First-principles data

[r2SCAN+rVV10] ZnSbN [Cm]: atomic volume = 23.3 Å³/atom
[r2SCAN+rVV10] Sr6Au2Ga [Fmmm]: atomic volume = 35.8 Å³/atom
[r2SCAN meta-GGA] VCoRhZn [P4mm]: atomic volume = 12.7 Å³/atom
[r2SCAN meta-GGA] SrInGaF6 [P312]: atomic volume = 18.2 Å³/atom
[r2SCAN meta-GGA] M-type HoTaO4: atomic volume = 12.1 Å³/atom
[r2SCAN meta-GGA] Cs2Pb3 [C2/c]: atomic volume = 46.2 Å³/atom
[r2SCAN meta-GGA] K3NpO2F5 [I4_1/a]: atomic volume = 16.9 Å³/atom [experiment: volume 17.12 Å³/atom (diffraction)]
[r2SCAN+rVV10] WMoTe2Se2 [P-6m2]: atomic volume = 23.0 Å³/atom
[r2SCAN+rVV10] BaLaAgS3 [Pnma]: atomic volume = 24.9 Å³/atom
[r2SCAN meta-GGA] Sc3Fe4Ge2Si2 [Immm]: atomic volume = 15.3 Å³/atom
[r2SCAN meta-GGA] Ca3YZn4 [P4/mmm]: atomic volume = 23.9 Å³/atom
[r2SCAN meta-GGA] Sr2NiCuGe4 [Amm2]: atomic volume = 20.2 Å³/atom